A 2D slab of orthorhombic germanium monosulfide (No. 62) (3L) was studied in LDA, where its ionization potential equals 4.85 eV. In the lab, GeS (orthorhombic (GeS-type, Pnma)) shows an ionisation energy of 5.7 eV (photoemission).
a Ga3AsSb2(100) slab (No. 44) (d_slab = 4.2 Å) was studied in PBEsol, where its ionization potential equals 4.98 eV.
Within RPBE, a (100) slab of zinc metastannate (ZnSnO3) (No. 12) (d_slab = 6.3 Å) is found to have an ionization potential of 6.06 eV.
The (010) surface of BaSeS (Cc) (7.4 Å film) was studied in PBE, where its ionization potential equals 3.79 eV.
an Al2PAs(11-20) slab (No. 160) (d_slab = 5.9 Å) was studied in PBEsol, where its ionization potential equals 5.46 eV.
Within PBE, titanium incorporated on the chromium sublattice in a sheet of chromium trichloride (CrCl3) (1 of 8 replaced) is found to have an ionization potential of 5.39 eV.
Within PBEsol+D3(BJ), a slab cut parallel to the (11-20) plane of Ga2AsSb (thickness ≈ 8 Å, indexed as {110} in the underlying cubic cell) is found to have an ionization potential of 4.66 eV.
Within PBE, a (11-20) slab of magnesium silicon nitride (MgSiN2) (No. 156) (d_slab = 7.8 Å) is found to have an ionization potential of 4.79 eV.
a Sc2TiSiO7(010) slab (No. 8) (d_slab = 13.2 Å) was studied in PBE, where its ionization potential equals 6.26 eV.
a GaAl4P4As(11-20) slab (No. 160) (d_slab = 3.9 Å) was studied in SCAN, where its ionization potential equals 6.16 eV.
Within PBEsol, an In3GaAs4(010) slab (No. 8) (d_slab = 8.5 Å) is found to have an ionization potential of 4.94 eV.
Within PBE0@PBE, a sheet of 3R-MoSe2 (R3m) (4 layers) (remark: doubtful) is found to have an ionization potential of 5.49 eV.
Within PBEsol, a Pb2SSe(110) slab (No. 99) (d_slab = 18.4 Å) is found to have an ionization potential of 4.42 eV.
Within HSE06@PBE, the (010) surface of Ta2O5 (Cmmm) (13.1 Å film) is found to have an ionization potential of 6.82 eV.
a cubic potassium fluorosilicate(110) slab (d_slab = 5.7 Å) was studied in PBEsol, where its ionization potential equals 8.26 eV.
Within LDA, a ScAlN2(010) slab (No. 33) (d_slab = 3.4 Å) is found to have an ionization potential of 4.48 eV.